Simulation summary

- monoclinic GaInN₂ (Cm), +0.5% uniaxial strain parallel to [010]: GFN1-xTB (tight binding) volume 14.9 A^3/atom
- Al₄TeSSe₂, two-dimensional crystal: PBE+D4 (remark: doubtful) electron affinity χ 3.92 eV
- monoclinic PtSn₂ZrTe₈ (C2/m): DFT-PBEsol ΔE_f -0.30 eV/atom
- cubic Cd₂RbCsF₆ (Fm-3m), -2% uniaxial strain parallel to [111]: RPBE CBM effective mass 0.43 m₀
- rhombohedral Ru₃CoSi₈ (R-3m): DFT (LDA) electronic density of states near the Fermi level (within about 0.4 eV) 0.426 states/eV per atom
- monoclinic BiAuCl₄ (C2/m): PBE+rVV10L (remark: doubtful) hole eff. mass (directional harmonic avg.) 1.749 m₀
- InAlSb2 (P-4m2), +2% biaxial strain in the (110) plane, other dimensions held: DFT-PBE (remark: doubtful: the gap is so narrow that the bands may be inverted) hole eff. mass (directional harmonic avg.) 0.044 m₀
- orthorhombic WNbO₄ (Cmmm): PET-OMAD-S (machine-learned potential) G_H 115.5 GPa, isotropic Young's modulus in the Voigt–Reuss–Hill (VRH) scheme 302.3 GPa
- AsSbSTe₂, two-dimensional crystal: PET-MAD-S 1.6 (machine-learned potential) ΔE_f -0.08 eV/atom
- cubic Cu₂AgTi (Fm-3m): EAM (force field) K_0 109 GPa
- MnTe (Fm-3m): PET-OMat-S (machine-learned potential) (remark: not the ground state) volume 23.9 A^3/atom [observed: MnTe (P63/mmc): volume = 25.25 Å³/atom (diffraction)]
- cubic SnLi₂Pb (Fm-3m), +1.5% shear deformation between [110] and [001]: PBE0 calculated E_g 0.00 eV
- tetragonal Ti₂SrBaO₆ (P4mm): SCAN (remark: doubtful: it includes the strain energy of another functional's geometry) ΔE_f -3.49 eV/atom
- monoclinic Cd₄SSeTe₂ (Pm), at p = 0.5 GPa: DFT-PBE distance from cadmium to the furthest atom in its first coordination sphere 2.857 Å, dilatation ΔV/V -1.195 %
- hexagonal PdCo (P-6m2), +1.5% uniaxial strain parallel to [0001]: EAM (force field) softest optical mode frequency at q = 0 (negative if unstable) 111.5 cm^-1
- β-Ga₂Se₃ (Cc), -1.5% (100) biaxial strain: HSE06@PBE calculated E_g 1.79 eV [observed: unstrained Ga2Se3 (β, Cc): band gap = 2.04 eV (77 K, indirect, electroabsorption)]